Calculated properties

Compound, Space group, System, measured, Functional, Remark, Computed band gap [eV]
In1 S1 Sb1, #12, -, -, B1WC, -, 1.5
K2AgRhH6, P-3m1, on the lattice of Rb2AgRhH6, -, hybrid DFT (HSE06), -, 3.3
gamma-InSe, #160, -0.8% uniaxial strain parallel to [11-20], "unstrained InSe (γ, R3m): band gap = 1.29 eV", r²SCAN+D4, -, 0.9
Pd3 Se5 Te1, #146, -, -, r²SCAN+rVV10, -, 0.0
Sb2 Se5 Si2 Te1, #1, at a pressure of 1 GPa, -, EV93, -, 0.7
Si1 Sr1 Y1, #139, -, -, DFT (LDA), -, 0.0
Ta2NiAl3, R-3m, -, -, rVV10, -, 0.0
AlB2-type WB2, P6/mmm, -, "WB2 (P63/mmc): band gap = 0 eV (metallic, no gap)", DFT (PBEsol), -, 0.0
Br6 Lu1 Na3, #146, keeping the Na3LuCl6 lattice, -, WC, -, 4.4
Co1 K1 O2, #129, -, -, PBEsol+DMFT, not the ground state, 2.7
Hf1 Mo1 Pd1 Ti1, #99, -, -, rSCAN, -, 0.0
Sc2Se2O6ClF, Pm, -, -, HSEsol, -, 5.6
Cd5 S1 Se1 Te3, #160, +0.8% uniaxial strain parallel to [0001], -, DD-r²SCANH, -, 1.3
Co2VSi2, I4/mmm, -, -, DFT (PBEsol), -, 0.0
Ga5 N6 Sc1, #115, keeping the ScAl5N6 lattice, -, r²SCAN50, -, 6.4
Au2 Nb3, #139, "[100] axis strained by +3%, remaining dimensions unchanged", -, BLYP, -, 0.0
MgY4Zn2Al, R-3m, -, -, SG4, -, 0.0
Cu1 P1 S1, #62, -, -, HSE12s, doubtful, 0.6
hexagonal MnCoGe, P63/mmc, +3% uniaxial strain along [11-20], -, DFT (PBEsol), -, 0.0
Al1 Cd1 Na1 S1 Se3 Zn1, #1, -, -, DFT (LDA), -, 1.6
As2 In7 P5, #160, -, -, DD-r²SCANH, -, 1.0
Gd2 O7 Si2, #12, -, -, DFT (r2SCAN), -, 4.9
ScInS2, P63/mmc, "-4.5% biaxial strain in the (0001) plane, other dimensions held", -, DFT (LDA), -, 0.2
Ba2 O6 Sr1 W1, #148, -, -, r²SCANh, -, 4.2